DFT results

Task: estimate the PBEsol result for ordered Sc0.5In0.5N (P-4m2).
Answer: hole mass (harmonic mean over directions) 1.116 m_e, shear modulus (Hill average) 44.24 GPa, Young's modulus (Hill average) 120.2 GPa, elastic constant C11 232.1 GPa and elastic constant C12 76.33 GPa

Task: estimate the r2SCAN result for Sr2BaCl6 (P-6).
Answer: volume 27 Å³/atom

Task: estimate the TPSS result for Ni5Si3 (Cmmm).
Answer: formation energy -0.5 eV/atom

Task: estimate the vdW-DF-cx result for wurtzite InN (P63mc) (+3% [0001] uniaxial strain, lateral dimensions fixed) (remark: without LO-TO splitting).
Answer: highest zone-center phonon 521 cm-1
In experiments on InN (F-43m), the highest zone-centre phonon is 457 cm⁻¹ (film, Raman scattering).

Q: What does GFN1-xTB (tight binding) give for GaIn2As2P5 (R3m)?
A: The volume is 23 Å³/atom.

Q: What does MACE-MPA-0 (machine-learned potential) give for Zr3Hf4N7 (R-3m) (+1% uniaxial deformation along [0001])?
A: The volume is 12 Å³/atom.

Task: estimate the PET-OMat-S (machine-learned potential) result for MoW2O9 (Cmmm) (biaxially strained by +2% in the (010) plane).
Answer: volume 16 Å³/atom

Task: estimate the r2SCAN result for GaIn2BiO6 (R3).
Answer: hole mass (harmonic mean over directions) 2.559 m_e, shear modulus (Hill average) 58.50 GPa, Young's modulus (Hill average) 157.3 GPa, elastic constant C11 280.7 GPa and elastic constant C12 152.0 GPa